Computed values

Ba3Y4O9 (R3), +2% biaxial strain parallel to (10-10); DFT-r2SCAN; theoretical smallest direct gap 3.919 eV [measured: unstrained Ba3Y4O9 (R3): band gap = 5.59 eV (powder, diffuse reflectance)]